ω-titanium | GGA-PBE | lattice parameter along the a axis: 4.580 Å | lattice parameter c: 2.832 Å | theoretical density: 4.636 g/cm³ | mean NN distance: 2.707 Å; vs measured: a = 4.625, c = 2.813 Å (ω, hP2, metastable, decompressed); Ti (hex, P63/mmc): density = 4.51 g/cm³
AlGa<sub>3</sub>O<sub>6</sub> (Cm), +1.6% strain applied along the [010] axis | GGA-PBE | lattice parameter along the a axis: 12.21 Å | b-axis length: 3.088 Å | lattice parameter c: 5.842 Å | theoretical density: 5.162 g/cm³ | mean NN distance: 1.879 Å | minimum first-shell coordination distance d<sub>min</sub> of O: 1.855 Å
Mn<sub>2</sub>O<sub>7</sub>Ta<sub>2</sub> (Fd-3m) | GGA-PBE (remark: not the ground state) | lattice parameter along the a axis: 10.34 Å | theoretical density: 7.008 g/cm³ | mean NN distance: 2.047 Å | minimum first-shell coordination distance d<sub>min</sub> of Mn: 2.239 Å | maximum first-shell Mn–neighbour separation r<sub>max</sub>: 2.239 Å
Ag<sub>2</sub>PdSn (Pm) | GGA-PBEsol | lattice parameter along the a axis: 5.124 Å | b-axis length: 4.644 Å | lattice parameter c: 5.781 Å | theoretical density: 10.64 g/cm³ | mean NN distance: 2.834 Å | β angle of the conventional unit cell: 90.55 °
Ge<sub>2</sub>InSbTe<sub>5</sub> (P-3m1), +1.6% equibiaxial strain in (0001) | rev-vdW-DF2 | lattice parameter along the a axis: 4.301 Å | lattice parameter c: 34.03 Å | theoretical density: 6.214 g/cm³ | mean NN distance: 2.948 Å | minimum first-shell coordination distance d<sub>min</sub> of In: 2.952 Å | maximum first-shell In–neighbour separation r<sub>max</sub>: 3.127 Å; vs measured: unstrained Ge2InSbTe5 (trigonal, P-3m1): density = 6.4356 g/cm³ (X-ray density from lattice parameters)
In<sub>2</sub>N<sub>5</sub>Sc<sub>2</sub>Y (Imm2) | GGA-PBEsol | lattice parameter along the a axis: 3.279 Å | b-axis length: 4.648 Å | lattice parameter c: 16.21 Å | theoretical density: 6.434 g/cm³ | mean NN distance: 2.267 Å | minimum first-shell coordination distance d<sub>min</sub> of In: 2.295 Å
Si3C2Ge (Imm2), -3% biaxial strain in the (001) plane | r²SCAN | lattice parameter along the a axis: 3.142 Å | b-axis length: 9.813 Å | lattice parameter c: 4.913 Å | theoretical density: 3.967 g/cm³ | mean NN distance: 1.966 Å | minimum first-shell coordination distance d<sub>min</sub> of Si: 1.894 Å
Pd4GeSi (P-6m2) | GGA-PBEsol | lattice parameter along the a axis: 4.212 Å | lattice parameter c: 5.558 Å | theoretical density: 10.24 g/cm³ | mean NN distance: 2.535 Å
cubic indium germanate | GGA-PBE | lattice parameter along the a axis: 9.878 Å | theoretical density: 6.710 g/cm³ | mean NN distance: 1.975 Å
wurtzite BeSe (P63mc), -3% biaxial strain in the (0001) plane | GGA-PBEsol | lattice parameter along the a axis: 3.511 Å | lattice parameter c: 6.036 Å | theoretical density: 4.536 g/cm³ | mean NN distance: 2.177 Å | minimum first-shell coordination distance d<sub>min</sub> of Be: 2.177 Å | maximum first-shell Be–neighbour separation r<sub>max</sub>: 2.223 Å; vs measured: unstrained BeSe (sphalerite, F-43m): density = 4.315 g/cm³
Mg3Zn2O5 (C2/m), +3% uniaxial strain along [001] | GGA-PBEsol | lattice parameter along the a axis: 9.969 Å | b-axis length: 2.980 Å | lattice parameter c: 7.548 Å | theoretical density: 4.872 g/cm³ | mean NN distance: 2.117 Å | minimum first-shell coordination distance d<sub>min</sub> of O: 2.100 Å
Ni2Ti2N3F3 (R3), -1% biaxial strain in the (0001) plane | GGA-PBE | lattice parameter along the a axis: 5.121 Å | lattice parameter c: 14.99 Å | theoretical density: 4.567 g/cm³ | mean NN distance: 1.959 Å | minimum first-shell coordination distance d<sub>min</sub> of Ti: 1.911 Å | maximum first-shell Ti–neighbour separation r<sub>max</sub>: 2.084 Å
PtSe<sub>10</sub>Sn<sub>4</sub> (P-3m1), +1% strain applied along the [11-20] axis | r2SCAN+rVV10 | lattice parameter along the a axis: 3.810 Å | lattice parameter c: 30.11 Å | theoretical density: 6.365 g/cm³ | mean NN distance: 2.671 Å | minimum first-shell coordination distance d<sub>min</sub> of Pt: 2.532 Å | maximum first-shell Pt–neighbour separation r<sub>max</sub>: 2.540 Å
cubic aluminum fluoride | GGA-PBEsol | lattice parameter along the a axis: 3.608 Å | theoretical density: 2.969 g/cm³ | mean NN distance: 1.804 Å | minimum first-shell coordination distance d<sub>min</sub> of Al: 1.804 Å | maximum first-shell Al–neighbour separation r<sub>max</sub>: 1.804 Å; vs measured: AlF3 (trigonal, R-3c): density = 3.1 g/cm³
BaHfZn<sub>2</sub> (P4/mmm), +1% strain applied along the [110] axis | GGA-PBEsol | lattice parameter along the a axis: 3.443 Å | lattice parameter c: 7.675 Å | theoretical density: 8.152 g/cm³ | mean NN distance: 2.964 Å | minimum first-shell coordination distance d<sub>min</sub> of Hf: 2.809 Å | maximum first-shell Hf–neighbour separation r<sub>max</sub>: 2.823 Å
In2PAs (P3m1) | GGA-PBEsol | lattice parameter along the a axis: 4.223 Å | lattice parameter c: 20.70 Å | theoretical density: 5.229 g/cm³ | mean NN distance: 2.569 Å | min. NN distance for In: 2.542 Å
CrTaTe₄ (P2/m) | rev-vdW-DF2 | lattice parameter along the a axis: 6.424 Å | b-axis length: 3.731 Å | lattice parameter c: 6.656 Å | theoretical density: 7.738 g/cm³ | mean NN distance: 2.726 Å | β angle of the conventional unit cell: 90.11 °
BiGe<sub>2</sub>SbSe<sub>5</sub> (R3m) | rev-vdW-DF2 | lattice parameter along the a axis: 4.014 Å | lattice parameter c: 50.80 Å | theoretical density: 6.121 g/cm³ | mean NN distance: 2.768 Å | minimum first-shell coordination distance d<sub>min</sub> of Sb: 2.831 Å | maximum first-shell Sb–neighbour separation r<sub>max</sub>: 2.965 Å
Ga<sub>2</sub>NiSe<sub>4</sub> (I-42m), +0.5% equibiaxial strain in (001) | GGA-PBE | lattice parameter along the a axis: 5.481 Å | lattice parameter c: 11.41 Å | theoretical density: 4.980 g/cm³ | mean NN distance: 2.401 Å | minimum first-shell coordination distance d<sub>min</sub> of Se: 2.374 Å | maximum first-shell Se–neighbour separation r<sub>max</sub>: 2.468 Å
NiTa<sub>2</sub> (Fm-3m) | GGA-PBEsol | lattice parameter along the a axis: 5.886 Å | theoretical density: 13.70 g/cm³ | mean NN distance: 2.549 Å | minimum first-shell coordination distance d<sub>min</sub> of Ta: 2.549 Å | maximum first-shell Ta–neighbour separation r<sub>max</sub>: 2.549 Å
CoIr<sub>2</sub>Ru (C2/m), -0.8% equibiaxial strain in (001) | GGA-PBE | lattice parameter along the a axis: 8.772 Å | b-axis length: 2.667 Å | lattice parameter c: 4.637 Å | theoretical density: 16.92 g/cm³ | mean NN distance: 2.641 Å | minimum first-shell coordination distance d<sub>min</sub> of Ir: 2.638 Å
wurtzite cadmium selenide | GGA-PBE | lattice parameter along the a axis: 4.383 Å | lattice parameter c: 7.154 Å | theoretical density: 5.340 g/cm³ | mean NN distance: 2.682 Å; vs measured: a = 4.3, c = 7.02 Å (hexagonal, single crystal), density = 5.68 g/cm³ (hexagonal, single crystal, 293 K)
CrVO4-type O<sub>4</sub>PV, ferromagnetic configuration | GGA-PBEsol | lattice parameter along the a axis: 5.207 Å | b-axis length: 7.813 Å | lattice parameter c: 6.277 Å | theoretical density: 3.796 g/cm³ | mean NN distance: 1.607 Å; vs measured: O4PV (Cmcm): a = 5.232, b = 7.774, c = 6.285 Å (X-ray diffraction, on the paper's own axes)
Br<sub>8</sub>Ge<sub>3</sub>Sn (P-6m2), -4.5% equibiaxial strain in (0001) | rev-vdW-DF2 | lattice parameter along the a axis: 3.746 Å | lattice parameter c: 29.85 Å | theoretical density: 4.466 g/cm³ | mean NN distance: 2.863 Å | minimum first-shell coordination distance d<sub>min</sub> of Sn: 2.968 Å | maximum first-shell Sn–neighbour separation r<sub>max</sub>: 2.968 Å
O<sub>3</sub>ScY (R-3c), at a pressure of 10 GPa | GGA-PBE | lattice parameter along the a axis: 5.674 Å | lattice parameter c: 14.26 Å | theoretical density: 4.557 g/cm³ | mean NN distance: 2.005 Å | minimum first-shell coordination distance d<sub>min</sub> of O: 1.954 Å | maximum first-shell O–neighbour separation r<sub>max</sub>: 1.954 Å; vs measured: O3ScY (perovskite, Pnma) at ambient pressure: density = 4.931 g/cm³ (from unit-cell volume)
O<sub>4</sub>SnTe (Cmmm) | GGA-PBEsol | lattice parameter along the a axis: 6.957 Å | b-axis length: 6.973 Å | lattice parameter c: 3.300 Å | theoretical density: 6.437 g/cm³ | mean NN distance: 2.098 Å
As<sub>2</sub>Co<sub>4</sub>Sm<sub>3</sub>Sn<sub>2</sub> (Immm) | GGA-PBE | lattice parameter along the a axis: 4.335 Å | b-axis length: 6.843 Å | lattice parameter c: 14.01 Å
NbW2Mo3S6Se6 (P-62m) | rev-vdW-DF2 | lattice parameter along the a axis: 5.655 Å | lattice parameter c: 12.54 Å | theoretical density: 6.767 g/cm³ | mean NN distance: 2.481 Å | minimum first-shell coordination distance d<sub>min</sub> of W: 2.425 Å | maximum first-shell W–neighbour separation r<sub>max</sub>: 2.425 Å
In2CoNiBi2 (R3m), +1.5% uniaxial strain along [0001] | GGA-PBEsol | lattice parameter along the a axis: 4.404 Å | lattice parameter c: 22.56 Å | theoretical density: 10.06 g/cm³ | mean NN distance: 2.671 Å | minimum first-shell coordination distance d<sub>min</sub> of Ni: 2.669 Å | maximum first-shell Ni–neighbour separation r<sub>max</sub>: 2.997 Å
Hf<sub>2</sub>N<sub>5</sub>Ti<sub>3</sub> (R-3m), +1.6% strain applied along the [0001] axis | GGA-PBEsol | lattice parameter along the a axis: 3.053 Å | lattice parameter c: 37.97 Å | theoretical density: 9.277 g/cm³ | mean NN distance: 2.161 Å | minimum first-shell coordination distance d<sub>min</sub> of Hf: 2.209 Å | maximum first-shell Hf–neighbour separation r<sub>max</sub>: 2.226 Å
rock-salt HfN (Fm-3m), at 3 GPa | GGA-PBE | lattice parameter along the a axis: 4.527 Å | theoretical density: 13.78 g/cm³ | mean NN distance: 2.263 Å | minimum first-shell coordination distance d<sub>min</sub> of N: 2.263 Å | maximum first-shell N–neighbour separation r<sub>max</sub>: 2.263 Å | relative volume change: -1.094 %; vs measured: HfN (cubic, Fm-3m) at ambient pressure: density = 13.9 g/cm³; HfN (fcc, Fm-3m) at ambient pressure: a = 4.518 Å
YTOS (I4/mmm), at a pressure of 8 GPa | GGA-PBEsol | lattice parameter along the a axis: 3.701 Å | lattice parameter c: 22.25 Å | theoretical density: 4.550 g/cm³ | mean NN distance: 2.113 Å | minimum first-shell coordination distance d<sub>min</sub> of O: 1.779 Å | maximum first-shell O–neighbour separation r<sub>max</sub>: 1.909 Å; vs measured: Y2Ti2O5S2 (I4/mmm) at ambient pressure: a = 3.77, c = 22.806 Å (powder diffraction)